Computed values

r²SCAN+D3(BJ) run on C6H18B3Cl6N3Si3 (R3c, #161) finished: formation energy = -0.6 eV/atom
DFT-r2SCAN run on SnSe3 (P4/nmm, #129) (remark: doubtful: it relaxed to a cell whose proportions differ from the given one's by over 8%) finished: formation energy = -0.1 eV/atom
DFT-PBEsol run on LiAg6Al (P4/mmm, #123) finished: formation energy = -0.1 eV/atom
rVV10 run on AmNTe (P4/nmm, #129) finished: formation energy = -0.9 eV/atom
DFT-PBEsol run on ordered ZnS0.5Se0.5 (R3m, #160) finished: formation energy = -0.7 eV/atom
DFT (LDA) run on ordered Hg0.6Zn0.4S (R3m, #160) (remark: doubtful: it includes the strain energy of another functional's geometry) finished: formation energy = -0.5 eV/atom
N12 run on SrHfTeO6 (P312, #149) finished: formation energy = -2.4 eV/atom
LAK run on TeAsCl (C2/m, #12) (remark: doubtful: it includes the strain energy of another functional's geometry) finished: formation energy = -0.3 eV/atom
PET-OMat-S (machine-learned potential) run on MnWSe4 (P2/c, #13) finished: formation energy = -0.3 eV/atom
r²SCAN+rVV10 run on RuNi6Cu (P4/mmm, #123) finished: formation energy = 0.1 eV/atom
DFT-PBEsol run on SrMg2SnGe (I4mm) finished: formation energy = -0.5 eV/atom
DFT-PBEsol run on YSn3 (I4/mmm, #139) finished: formation energy = -0.5 eV/atom; vs measured: YSn3 (Pm-3m): formation enthalpy -209.2 kJ/mol (calorimetry)
DFT-PBEsol run on MnGe2SeTe2 (I4/mmm, #139) (remark: not the ground state) finished: formation energy = -0.1 eV/atom
DFT-HSE06 run on AlB2P2Sb (P3m1, #156) (remark: doubtful: it includes the strain energy of another functional's geometry) finished: formation energy = -0.1 eV/atom
DFT-HSE06 run on Ba3NaMg4 (P4/mmm, #123) (remark: doubtful: it includes the strain energy of another functional's geometry) finished: formation energy = 0.0 eV/atom
MS-B86bl run on Ba4Ga3Si (Pmm2, #25) (remark: doubtful: it includes the strain energy of another functional's geometry) finished: formation energy = -0.4 eV/atom
DFT-r2SCAN run on NaBi2NbSe6 (C2/m, #12) (remark: doubtful: it includes the strain energy of another functional's geometry) finished: formation energy = -0.6 eV/atom
rVV10 run on SnWSSe3 (Pm, #6) finished: formation energy = -0.3 eV/atom
LAK run on W2AlPt (Pmmm, #47) (remark: doubtful: it includes the strain energy of another functional's geometry) finished: formation energy = -0.1 eV/atom
SevenNet-l3i5 (machine-learned potential) run on SnTe2 (Fd-3m, #227) finished: formation energy = -0.1 eV/atom
DFT-PBEsol run on Co2InAg3Ru4 (Amm2, #38) finished: formation energy = 0.3 eV/atom
N12 run on Ba3Pb2Si2 (Immm) (remark: doubtful: it includes the strain energy of another functional's geometry) finished: formation energy = -0.3 eV/atom
OFR2 run on ordered Au2SiTe0.5Se2.5 (Cm, #8) (remark: doubtful: it includes the strain energy of another functional's geometry) finished: formation energy = -0.1 eV/atom
rVV10 run on C3H5NO2 (P-1, #2) finished: formation energy = -0.5 eV/atom